Formula & Symmetry & System & Method & Remark & Result & experiment \\
\hline
PdCu4Sb & F-43m & Li(Cu) defect, 1 out of 16 & HSE & - & substitution energy -0.48 eV & - \\
Hf2ZrTiSe8 & P1 & - & vdW-DF-cx & - & computed gap between filled and empty levels 0.093 eV & - \\
VMo & Pmmn & Ta substituting for V (next to 8 Mo and 6 V), 12.5% Ta & HSE & - & density of states within about 0.4 eV of the Fermi level 0.639 states/eV per atom & - \\
Ba5AuAg4 & P4/mmm & - & PET-MAD-S 1.6 (machine-learned potential) & - & formation energy -0.37 eV per atom & - \\
B2 PdIn & - & Y(Pd) defect, 1 out of 16 & TM & - & density of states within about 0.4 eV of the Fermi level 0.420 states/eV per atom & - \\
Au4ZnGe & Fddd & - & GGA-PBEsol & - & formation energy -0.01 eV per atom & - \\
CaCuAl & Pnma & (100) surface, 7.0 Å film & HSE & - & work function 3.66 eV & - \\
Pd4As(001) surface & P-421c & 11.3 Å thin film & HSE & - & computed band gap 0.00 eV & - \\
LaCu2Zn2 & I4/mmm & neutral Cu(i) defect, 25-atom supercell, referenced to the pure elements & r2SCAN-L & doubtful: it includes the strain energy of another functional's geometry & formation energy 0.93 eV & - \\
In4GaP3As2(100) surface & Imm2 & 8.3 Å thin film & GGA-PBEsol & - & electron affinity 3.99 eV & - \\
BiSb3Se4Te2 & Cm & - & r2SCAN+D3(BJ) & - & electron effective mass 0.13 electron masses & - \\
In5NP2Sb2 & R3m & - & HSE & doubtful: it includes the strain energy of another functional's geometry & formation energy 0.02 eV per atom & - \\
MgCu2SiS4 & Pmn21 & Re substituting for Si, 1 in 4 & HSEsol & - & computed widest gap near the Fermi level 1.021 eV; computed gap between filled and empty levels 1.021 eV; net spin moment of the cell 1 μB; largest spin moment on one atom 0.537 μB & undoped MgCu2SiS4 (Pmn21): band gap = 3.2 eV (powder, UV/Vis/NIR diffuse reflectance) \\
Pt8PdAl2(100) surface & C2/m & 13.3 Å thin film & r2SCAN+SOC & - & density of states within about 0.2 eV of the Fermi level 0.737 states/eV per atom & - \\
Cd2Zn3O5 & Imm2 & - & HSE & - & computed widest gap near the Fermi level 1.630 eV; computed gap between filled and empty levels 1.630 eV & Cd0.4Zn0.6O (alloy, wurtzite, P63mc): optical gap = 2.95 eV (direct, electrodeposited polycrystalline film, optical transmission) \\
HgZnS2 & Pmn21 & - & Stillinger-Weber (force field) & - & volume 22.3 Å³ per atom & - \\
FeCoNi3(110) surface & I4mm & 3.5 Å thin film & r2SCAN+rVV10 & - & magnetic moment 1.49 μB per atom & - \\
Ga2Al3N5 & C2/m & (010) surface, 8.2 Å film & HSE & - & surface energy 1.27 J/m² & - \\
Zn2SeTe & I-42d & (110) surface, 18.6 Å film & r²SCAN & - & electron affinity 3.62 eV & - \\
Ni2Zr2Ge3 & Cmcm & (110) surface, 7.6 Å film & r²SCAN & - & density of states within about 0.2 eV of the Fermi level 0.634 states/eV per atom & - \\
Ba2MnS3 & Pnma & - & GGA-PBEsol & not the ground state & largest spin moment on one atom 4.020 μB & ordered moment = 3.38 μB (orthorhombic Pnma, single crystal, for Mn, 4 K, single-crystal neutron diffraction) \\
Ti3Cu4Si2 & P-62m & - & HSE & - & density of states within about 0.2 eV of the Fermi level 0.329 states/eV per atom & - \\
V3Cr2Al2 & R-3m & - & GGA-PBEsol & - & bulk modulus 165 GPa & - \\
Hf3S2SeTe3 & R3 & two-dimensional (2D) nanosheet, number of layers: 1 & r²SCAN & - & ionization energy 4.89 eV & - \\